Compound	Space group	System	experiment	Functional	Remark	Result
trigonal GaRbGeBr<sub>6</sub>	#149	-	-	r2SCAN	-	mean electronic relative permittivity 3.471; long-wavelength refractive index (mean over directions) 1.863
tetragonal VAuBeO<sub>4</sub>	#82	lattice parameters set to BeAgVO<sub>4</sub> values	-	LDA	doubtful	mean electronic relative permittivity 6.694; long-wavelength refractive index (mean over directions) 2.587
trigonal BaLaKF<sub>6</sub>	#143	-	-	EV93	-	mean electronic relative permittivity 2.445; long-wavelength refractive index (mean over directions) 1.563; birefringence (extraordinary less ordinary index) 0.020
Bi2Cl2I3Br	P1	-	-	HLE16	-	mean electronic relative permittivity 4.061; long-wavelength refractive index (mean over directions) 2.015
tetragonal Al<sub>2</sub>Se<sub>5</sub>	#87	under uniaxial strain of +2% in the [100] direction, other dimensions fixed	-	r²SCAN+D4	-	mean electronic relative permittivity 8.000; long-wavelength refractive index (mean over directions) 2.828
tetragonal GaCuMg<sub>2</sub>Se<sub>4</sub>	#121	+0.8% [110] uniaxial strain	-	PBEsol	doubtful	mean electronic relative permittivity 7.357; long-wavelength refractive index (mean over directions) 2.712
tetragonal silver aluminum ditelluride (AgAlTe<sub>2</sub>)	#122	-	-	BLYP	doubtful	mean electronic relative permittivity 8.489; long-wavelength refractive index (mean over directions) 2.914
orthorhombic Al<sub>3</sub>GaInAs<sub>5</sub>	#44	-	-	PBEsol	doubtful	mean electronic relative permittivity 11.54; long-wavelength refractive index (mean over directions) 3.397
zincblende magnesium monosulfide	-	-	MgS (Fm-3m): refractive index = 2.271 (at 589 nm, 298 K); MgS (rock-salt, Fm-3m): electronic permittivity = 5.11	r²SCAN+D4	-	mean electronic relative permittivity 3.761; long-wavelength refractive index (mean over directions) 1.939; birefringence (extraordinary less ordinary index) 0.000
Hg3Te2Cl2	I213	-	refractive index = 2.68 (at 700 nm, measured dispersion)	PBEsol	-	mean electronic relative permittivity 7.509; long-wavelength refractive index (mean over directions) 2.740; birefringence (extraordinary less ordinary index) 0.000
tetragonal germanium ditelluride (GeTe<sub>2</sub>)	#92	-	-	r2SCAN	doubtful	mean electronic relative permittivity 11.05; long-wavelength refractive index (mean over directions) 3.324
rhombohedral Al<sub>2</sub>GaLuO<sub>6</sub>	#160	-	-	AK13	-	mean electronic relative permittivity 3.398; long-wavelength refractive index (mean over directions) 1.843; birefringence (extraordinary less ordinary index) -0.053
monoclinic BiLaNa<sub>2</sub>TeS<sub>3</sub>	#6	-	-	PBEsol	-	mean electronic relative permittivity 7.629; long-wavelength refractive index (mean over directions) 2.762
monoclinic Al<sub>4</sub>InSb<sub>2</sub>P<sub>3</sub>	#8	-	-	r2SCAN	-	mean electronic relative permittivity 9.179; long-wavelength refractive index (mean over directions) 3.030
TiOsTe	F-43m	-	-	PBEsol	doubtful	mean electronic relative permittivity 20.08; mean lattice thermal conductivity at 300 K 21.74 W/(m K); mean lattice thermal conductivity at 300 K with a single isotope of each element 22.36 W/(m K); long-wavelength refractive index (mean over directions) 4.481
rhombohedral In<sub>3</sub>AlZnCdO<sub>8</sub>	#160	-	-	PBEsol	doubtful	mean electronic relative permittivity 4.730; long-wavelength refractive index (mean over directions) 2.175
CoPSe	P213	-	-	HLE16	doubtful	mean electronic relative permittivity 28.99; long-wavelength refractive index (mean over directions) 5.385
AsP3	R3	-	-	LDA	doubtful	mean electronic relative permittivity 17.03; long-wavelength refractive index (mean over directions) 4.126
Li2MgCdAs2	P-4m2	-	-	PBEsol	doubtful	mean electronic relative permittivity 10.61; mean lattice thermal conductivity at 300 K 3.813 W/(m K); lattice thermal conductivity across the c axis at 300 K 4.189 W/(m K); lattice thermal conductivity along the c axis at 300 K 3.060 W/(m K); mean lattice thermal conductivity at 300 K with a single isotope of each element 3.878 W/(m K); long-wavelength refractive index (mean over directions) 3.257
Ba3HfTi2O9	P-3m1	-	-	LDA	-	mean electronic relative permittivity 5.993; long-wavelength refractive index (mean over directions) 2.448; birefringence (extraordinary less ordinary index) -0.010
orthorhombic Na<sub>2</sub>GeBr<sub>2</sub>Cl<sub>2</sub>	#65	-	-	HLE16	doubtful	mean electronic relative permittivity 2.954; long-wavelength refractive index (mean over directions) 1.719
rhombohedral GaAl<sub>3</sub>Zn<sub>2</sub>O<sub>8</sub>	#166	-	-	r2SCAN	-	mean electronic relative permittivity 3.373; long-wavelength refractive index (mean over directions) 1.837; birefringence (extraordinary less ordinary index) 0.028
monoclinic InSc<sub>2</sub>Y<sub>3</sub>N<sub>6</sub>	#12	under uniaxial strain of +3.6% in the [010] direction, other dimensions fixed	-	PBEsol	doubtful	mean electronic relative permittivity 10.32; long-wavelength refractive index (mean over directions) 3.212
monoclinic In<sub>3</sub>AlCa<sub>2</sub>O<sub>8</sub>	#6	-	-	PBEsol	-	mean electronic relative permittivity 4.034; long-wavelength refractive index (mean over directions) 2.009